First-principles data

Task: estimate the optB88-vdW result for SrB4O7 in #31.
Answer: calculated electronic band gap 7.32 eV
In the lab, SrB4O7 (Pmn21) shows an optical gap of 10.33 eV (orthorhombic Pmn21, optical absorption edge).

Task: estimate the PBEsol result for ZB InAs.
Answer: a-axis lattice constant 6.087 angstrom
Experiment gives it a = 6.058 Å (cubic).

Task: estimate the PBEsol result for tetragonal KN3 (at the r²SCAN equilibrium geometry) (remark: on the structure from r²SCAN, of the electrons alone, at long wavelengths).
Answer: refractive index 1.61 and birefringence magnitude 0.235
As measured, it has a size of the birefringence of 0.14 (at 589 nm, approximate value).

Q: What does revPBE+D3 give for layered perovskite Sr2Nb2O7 in #36?
A: The a-axis lattice constant is 3.966 angstrom, the unit-cell edge length b is 26.723 angstrom and the c is 5.758 angstrom.
Experiment gives it a = 3.933, b = 26.726, c = 5.683 Å (on the paper's own axes).